DFT results

With PBE, we obtain for rhombohedral C7Si6Sn [R3m] (-1.5% uniaxial strain parallel to [11-20]) a m_h* (harmonic average over directions) of 0.609 m0, an E_strained − E_unstrained of 3.311 meV/atom and a stress along the uniaxial loading direction (positive for tension) of -6.253 GPa.

With PBEsol, we obtain for TiNb [Pmmn] (remark: doubtful) a mean Fermi speed of 3.138 10⁵ m/s.

With PET-MAD-S 1.6+D3(BJ) (machine-learned potential), we obtain for rhombohedral BiSb3SeTe5 [R3m] a volume of 32 Å3/atom.

With PET-OMat-S (machine-learned potential), we obtain for rhombohedral AsIn4PSb2 [R3m] an arithmetic mean of the Voigt and Reuss shear moduli of 20.10 GPa, a Hill-averaged Young's modulus of 52.01 GPa, a stiffness matrix element C11 of 72.19 GPa, a stiffness matrix element C12 of 29.44 GPa, a stiffness matrix element C13 of 23.42 GPa and a stiffness matrix element C33 of 81.59 GPa.

With PBE, we obtain for orthorhombic Ir2O8RuTa [Cmm2] an electronic density of states near the Fermi level (within about 0.4 eV) of 0.403 states/eV per atom, an electron spin polarization in an energy window around E_F of -3.03 % and a maximum atom-resolved spin moment of 0.427 μ_B.

With MACE-MPA-0 (machine-learned potential), we obtain for monoclinic CaCd4HfSb4 [P2/m] (remark: doubtful: it relaxed to a cell whose proportions differ from the given one's by over 8%; without LO-TO splitting) a highest phonon wavenumber at q = 0 (without LO–TO splitting) of 150 cm-1.

Calculations on tetragonal NbRb3Se4 [I-42m] with PBEsol yield a theoretical minimum direct band gap of 1.967 eV.

With PBEsol, we obtain for BaTaNb2O6 [Cm] a lattice parameter a of 7.477 Å, a unit-cell parameter b of 12.08 Å, a cell parameter along the c axis of 3.069 Å, a density ρ of 7.242 g/cm3, a mean NN distance of 2.024 Å and a cell angle beta (conventional cell) of 96.83 °.

With PBEsol, we obtain for hexagonal CdIn2O6Sn [P-6m2] (in the unit cell of ZnIn2SnO6) an electronic density of states near the Fermi level (within about 0.2 eV) of 0.088 states/eV per atom.

With WC, we obtain for Zn2SSe [P-4m2] a theoretical minimum direct band gap of 1.521 eV.

With PBEsol, we obtain for orthorhombic N2OTi2 [Imm2] (in the unit cell of Ge2N2O) a theoretical band-gap energy of 1.8 eV.

With WC, we obtain for BZT (Ba3O9Ta2Zn) a m_h* (harmonic average over directions) of 1.229 m0.

Calculations on monoclinic Ga4Se3Te [P2/m] (biaxial ε_∥ = +1.5%, (001) plane) with PBE0@PBE yield a theoretical band-gap energy of 1.8 eV.

Calculations on tetragonal HfS4Sn [P4/mmm] (1 GPa) with MACE-MPA-0 (machine-learned potential) yield a volume of 21 Å3/atom.

With HSE06, we obtain for a 2D sheet of Hf2S6Ti (in-plane strain: +1.5%, biaxial) an electron affinity of 5.2 eV.

Calculations on orthorhombic AsNa [P212121] (3 GPa) with PET-OMAD-S (machine-learned potential) yield a volume of 22 Å3/atom.

Calculations on FeAl2B6 [C2/m] with PBE yield an electronic density of states near the Fermi level (within about 0.2 eV) of 0.233 states/eV per atom, an electron spin polarization in an energy window around E_F of -10.25 % and a maximum atom-resolved spin moment of 1.937 μ_B.

Calculations on orthorhombic AuMn2 [Cmcm] with PET-OMat-S (machine-learned potential) (remark: doubtful: it relaxed to a cell whose proportions differ from the given one's by over 8%) yield a bulk modulus of 59 GPa.

Calculations on CdHgZn3Se5 [Imm2] with r2SCAN0 yield a theoretical band-gap energy of 2.2 eV.

With PBE, we obtain for a sheet of HfZrSiGeTe8 (+1% uniaxial strain along a shortest lattice vector) an IP of 4.8 eV.

With CHGNet 0.3.0 (machine-learned potential), we obtain for hexagonal O2Sn [P6222] a lowest optical phonon frequency at Γ (imaginary shown as negative) of -82.60 cm-1.

Calculations on Mo2Se3Te [P3m1] (+1% biaxial strain in the (0001) plane) with r²SCAN yield a theoretical minimum direct band gap of 1.042 eV. When Mo2Se3Te (alloy, P63/mmc) is measured, the optical gap is 1.42 eV (1 layer, photoluminescence peak).

With PBEsol, we obtain for cubic CNb [Fm-3m] (in the unit cell of ZrC) a mean NN distance of 2.334 Å and a ⟨d_NN⟩ (Nb site, 6-fold coordination) of 2.334 Å.

With revPBE, we obtain for cubic FNZr [P-43m] an energy difference ΔE with respect to the F-43m ordered configuration of -156.5 meV/atom.